DFT results

Experiment gives unstrained GaAs (F-43m) a thermal conductivity of 0.46 W/(cm K) (300 K), a thermal conductivity of 0.46 W/(cm K) (high resistivity) and a thermal conductivity of 0.455 W/(cm K) (300 K, lattice part). PET-OMat-S (machine-learned potential) predicts that zinc-blende GaAs in F-43m (-3% biaxial strain in the (111) plane) has a mean phonon thermal conductivity κph at a temperature of 300 K of 34.53 W/m·K, a κph(300 K) perpendicular to the c axis of 34.25 W/m·K, a c-axis lattice thermal conductivity at room temperature of 35.09 W/m·K and a directionally averaged lattice thermal conductivity at room temperature without isotope scattering of 35.26 W/m·K.
Experiment gives unstrained ZnS (F-43m) a thermal conductivity of 27 W/(m K) (m-ZnS grade). Experiment gives unstrained ZnS (cubic, F-43m) a thermal conductivity of 0.27 W/(cm K) (300 K). Experiment gives unstrained ZnS (wurtzite, P63mc) a thermal conductivity of 27 W/(m K) (in the basal plane). PET-OMat-S (machine-learned potential) gives 2H-zinc(II) sulfide (-3% uniaxial deformation along [0001]) a mean phonon thermal conductivity κph at a temperature of 300 K of 32.70 W/m·K, a κph(300 K) perpendicular to the c axis of 33.28 W/m·K, a c-axis lattice thermal conductivity at room temperature of 31.54 W/m·K and a directionally averaged lattice thermal conductivity at room temperature without isotope scattering of 35.91 W/m·K.
As measured, ScNiSb (F-43m) has a thermal conductivity of 8.1 W/(m K) (295 K, measured total). PET-OMat-S (machine-learned potential) gives half-Heusler ScNiSb a mean phonon thermal conductivity κph at a temperature of 300 K of 12.51 W/m·K and a directionally averaged lattice thermal conductivity at room temperature without isotope scattering of 12.89 W/m·K.
PET-OMat-S (machine-learned potential) predicts that TiNiSi in F-43m (+1.2% uniaxial deformation along [001]) has a mean phonon thermal conductivity κph at a temperature of 300 K of 29.79 W/m·K, a κph(300 K) perpendicular to the c axis of 30.13 W/m·K, a c-axis lattice thermal conductivity at room temperature of 29.13 W/m·K and a directionally averaged lattice thermal conductivity at room temperature without isotope scattering of 33.87 W/m·K.
PET-MAD-S 1.6 (machine-learned potential) predicts that B2AlN3 in I-4m2 has a mean phonon thermal conductivity κph at a temperature of 300 K of 200.3 W/m·K, a κph(300 K) perpendicular to the c axis of 231.2 W/m·K and a directionally averaged lattice thermal conductivity at room temperature without isotope scattering of 215.3 W/m·K.
When unstrained B6P (R-3m) is measured, the thermal conductivity is 0.38 W/(cm K) (polycrystal, 298 K, impure oligocrystalline sample). When unstrained B6P (rhombohedral, R-3m) is measured, the thermal conductivity is 0.38 W/(cm K). PET-OMat-S (machine-learned potential) predicts that boron subphosphide in R-3m (-1.2% (0001) biaxial strain) has a mean phonon thermal conductivity κph at a temperature of 300 K of 199.4 W/m·K, a κph(300 K) perpendicular to the c axis of 209.8 W/m·K, a c-axis lattice thermal conductivity at room temperature of 178.5 W/m·K and a directionally averaged lattice thermal conductivity at room temperature without isotope scattering of 227.6 W/m·K.
Measurements on ZnAl2O4 (Fd-3m) find a thermal conductivity of 27.3 W/(m K) (ceramic, 97.0% dense, xenon flash). DFT (PBEsol) predicts that gahnite (zinc aluminate) has a mean phonon thermal conductivity κph at a temperature of 300 K of 29.32 W/m·K and a directionally averaged lattice thermal conductivity at room temperature without isotope scattering of 30.14 W/m·K.
As measured, YNiSb (F-43m) at ambient pressure has a thermal conductivity of 2.3 W/(m K) (300 K, lattice part). PET-OMat-S (machine-learned potential) gives YNiSb in F-43m (at 3 GPa) a mean phonon thermal conductivity κph at a temperature of 300 K of 9.724 W/m·K and a directionally averaged lattice thermal conductivity at room temperature without isotope scattering of 10.02 W/m·K.
In experiments on AlF3 (phase not stated), the thermal conductivity is 0.31 W/(m K) (cross-plane, 0.194-0.544 um film on sapphire). DFT (PBEsol) predicts that alpha-aluminum trifluoride in R-3c (+3% (0001) biaxial strain) (remark: doubtful) has a mean phonon thermal conductivity κph at a temperature of 300 K of 15.10 W/m·K, a κph(300 K) perpendicular to the c axis of 14.64 W/m·K, a c-axis lattice thermal conductivity at room temperature of 16.01 W/m·K and a directionally averaged lattice thermal conductivity at room temperature without isotope scattering of 15.10 W/m·K.
PET-OMat-S (machine-learned potential) predicts that ordered Sr0.25Ca0.75O in Pm-3m has a mean phonon thermal conductivity κph at a temperature of 300 K of 8.317 W/m·K and a directionally averaged lattice thermal conductivity at room temperature without isotope scattering of 8.366 W/m·K.
PET-OMAD-S+D3(BJ) (machine-learned potential) predicts that zinc silicon nitride in P3m1 (under 4.5 GPa) has a mean phonon thermal conductivity κph at a temperature of 300 K of 63.85 W/m·K, a κph(300 K) perpendicular to the c axis of 72.14 W/m·K, a c-axis lattice thermal conductivity at room temperature of 47.27 W/m·K and a directionally averaged lattice thermal conductivity at room temperature without isotope scattering of 74.24 W/m·K.
DFT (PBEsol) gives boron antimonide in F-43m (remark: doubtful) a mean phonon thermal conductivity κph at a temperature of 300 K of 360.2 W/m·K and a directionally averaged lattice thermal conductivity at room temperature without isotope scattering of 611.8 W/m·K.
When GaN (wurtzite, P63mc) is measured, the thermal conductivity is 2.3 W/(cm K) (298 K). PET-OMAD-S (machine-learned potential) gives zinc-blende GaN in F-43m a mean phonon thermal conductivity κph at a temperature of 300 K of 184.4 W/m·K and a directionally averaged lattice thermal conductivity at room temperature without isotope scattering of 241.2 W/m·K.
PET-OMat-S (machine-learned potential) predicts that In2AlN3 in I-4m2 (+2.4% uniaxial deformation along [001]) has a mean phonon thermal conductivity κph at a temperature of 300 K of 63.37 W/m·K, a κph(300 K) perpendicular to the c axis of 72.68 W/m·K and a directionally averaged lattice thermal conductivity at room temperature without isotope scattering of 63.88 W/m·K.
PET-OMat-S (machine-learned potential) gives Al2BP3 in P3m1 (-2.4% (0001) biaxial strain) a mean phonon thermal conductivity κph at a temperature of 300 K of 38.31 W/m·K, a κph(300 K) perpendicular to the c axis of 39.84 W/m·K, a c-axis lattice thermal conductivity at room temperature of 35.25 W/m·K and a directionally averaged lattice thermal conductivity at room temperature without isotope scattering of 38.51 W/m·K.
In the lab, unstrained AlN (P63mc) shows a thermal conductivity of 180 W/(m K) (substrate ceramic) and a thermal conductivity of 170 W/(m K) (manufacturer's data). In the lab, unstrained AlN (hexagonal, P63mc) shows a thermal conductivity of 285 W/(m K). PET-MAD-S 1.6+D3(BJ) (machine-learned potential) predicts that 2H-aluminium nitride (-1% (0001) biaxial strain) has a mean phonon thermal conductivity κph at a temperature of 300 K of 325.1 W/m·K, a κph(300 K) perpendicular to the c axis of 327.4 W/m·K, a c-axis lattice thermal conductivity at room temperature of 320.4 W/m·K and a directionally averaged lattice thermal conductivity at room temperature without isotope scattering of 325.5 W/m·K.
Experiment gives CuAlO2 (R-3m) a thermal conductivity of 3.5 W/(m K) (delafossite, 298 K, bulk material) and a thermal conductivity of 3.5 W/(m K) (delafossite, 298 K). PET-OMAD-S (machine-learned potential) gives delafossite copper(I) aluminate in R-3m a mean phonon thermal conductivity κph at a temperature of 300 K of 49.21 W/m·K, a κph(300 K) perpendicular to the c axis of 44.40 W/m·K, a c-axis lattice thermal conductivity at room temperature of 58.82 W/m·K and a directionally averaged lattice thermal conductivity at room temperature without isotope scattering of 49.84 W/m·K.
PET-MAD-S 1.6 (machine-learned potential) predicts that AlBPSb in P3m1 (at 6 GPa) has a mean phonon thermal conductivity κph at a temperature of 300 K of 90.50 W/m·K, a κph(300 K) perpendicular to the c axis of 104.8 W/m·K, a c-axis lattice thermal conductivity at room temperature of 61.87 W/m·K and a directionally averaged lattice thermal conductivity at room temperature without isotope scattering of 94.33 W/m·K.
DFT (PBEsol) predicts that zinc-blende beryllium selenide (under 6 GPa) has a mean phonon thermal conductivity κph at a temperature of 300 K of 128.8 W/m·K and a directionally averaged lattice thermal conductivity at room temperature without isotope scattering of 286.4 W/m·K.
PET-MAD-S 1.6 (machine-learned potential) gives InAlPAs in P3m1 a mean phonon thermal conductivity κph at a temperature of 300 K of 35.49 W/m·K, a κph(300 K) perpendicular to the c axis of 38.30 W/m·K, a c-axis lattice thermal conductivity at room temperature of 29.88 W/m·K and a directionally averaged lattice thermal conductivity at room temperature without isotope scattering of 35.58 W/m·K.
As measured, BAs (zincblende, F-43m) at ambient pressure has a thermal conductivity of 1300 W/(m K) (single crystal, 298 K). DFT (PBEsol) predicts that cubic boron monoarsenide (under 7.5 GPa) has a mean phonon thermal conductivity κph at a temperature of 300 K of 1222 W/m·K and a directionally averaged lattice thermal conductivity at room temperature without isotope scattering of 1391 W/m·K.
DFT (PBEsol) predicts that zinc-blende Si0.5Ge0.5 has a mean phonon thermal conductivity κph at a temperature of 300 K of 106.9 W/m·K and a directionally averaged lattice thermal conductivity at room temperature without isotope scattering of 146.2 W/m·K.
PET-OMat-S (machine-learned potential) predicts that Ga3P2As in I-4m2 has a mean phonon thermal conductivity κph at a temperature of 300 K of 32.97 W/m·K, a κph(300 K) perpendicular to the c axis of 36.32 W/m·K and a directionally averaged lattice thermal conductivity at room temperature without isotope scattering of 33.90 W/m·K.
PET-OMat-S+D3(BJ) (machine-learned potential) predicts that WSeTe in R3m has a mean phonon thermal conductivity κph at a temperature of 300 K of 19.61 W/m·K, a κph(300 K) perpendicular to the c axis of 28.26 W/m·K, a c-axis lattice thermal conductivity at room temperature of 2.308 W/m·K and a directionally averaged lattice thermal conductivity at room temperature without isotope scattering of 20.50 W/m·K.
PET-OMAD-S (machine-learned potential) predicts that B3 beryllium sulphide has a mean phonon thermal conductivity κph at a temperature of 300 K of 205.3 W/m·K and a directionally averaged lattice thermal conductivity at room temperature without isotope scattering of 227.8 W/m·K.
Experimentally, BaF2 (cubic, Fm-3m) at ambient pressure has a thermal conductivity of 11.7 W/(m K) (286 K). PET-OMAD-S+D3(BJ) (machine-learned potential) gives fluorite-type barium difluoride (under 6 GPa) a mean phonon thermal conductivity κph at a temperature of 300 K of 17.24 W/m·K and a directionally averaged lattice thermal conductivity at room temperature without isotope scattering of 17.36 W/m·K.
In the lab, PbS (Fm-3m) shows a thermal conductivity of 2.3 W/(m K) (polycrystal, 295 K, laser flash). DFT (PBEsol) predicts that galena (lead sulphide) has a mean phonon thermal conductivity κph at a temperature of 300 K of 2.004 W/m·K and a directionally averaged lattice thermal conductivity at room temperature without isotope scattering of 2.006 W/m·K.
PET-OMat-S (machine-learned potential) gives ordered AlAs0.5P0.5 in P-4m2 a mean phonon thermal conductivity κph at a temperature of 300 K of 53.49 W/m·K, a κph(300 K) perpendicular to the c axis of 57.65 W/m·K, a c-axis lattice thermal conductivity at room temperature of 45.16 W/m·K and a directionally averaged lattice thermal conductivity at room temperature without isotope scattering of 53.49 W/m·K.
PET-MAD-S 1.6+D3(BJ) (machine-learned potential) gives rock-salt strontium sulphide in Fm-3m (-1.2% uniaxial deformation along [111]) a mean phonon thermal conductivity κph at a temperature of 300 K of 14.40 W/m·K, a κph(300 K) perpendicular to the c axis of 14.52 W/m·K, a c-axis lattice thermal conductivity at room temperature of 14.16 W/m·K and a directionally averaged lattice thermal conductivity at room temperature without isotope scattering of 14.53 W/m·K.
DFT (PBEsol) predicts that NaCl-type magnesium selenide has a mean phonon thermal conductivity κph at a temperature of 300 K of 11.95 W/m·K and a directionally averaged lattice thermal conductivity at room temperature without isotope scattering of 12.30 W/m·K.
PET-MAD-S 1.6 (machine-learned potential) gives otavite (cadmium(II) carbonate) in R-3c a mean phonon thermal conductivity κph at a temperature of 300 K of 4.274 W/m·K, a κph(300 K) perpendicular to the c axis of 4.362 W/m·K, a c-axis lattice thermal conductivity at room temperature of 4.100 W/m·K and a directionally averaged lattice thermal conductivity at room temperature without isotope scattering of 4.326 W/m·K.
PET-MAD-S 1.6 (machine-learned potential) gives hexagonal La2O3 in P-3m1 (at 10 GPa) a mean phonon thermal conductivity κph at a temperature of 300 K of 10.77 W/m·K, a κph(300 K) perpendicular to the c axis of 10.85 W/m·K, a c-axis lattice thermal conductivity at room temperature of 10.63 W/m·K and a directionally averaged lattice thermal conductivity at room temperature without isotope scattering of 10.78 W/m·K.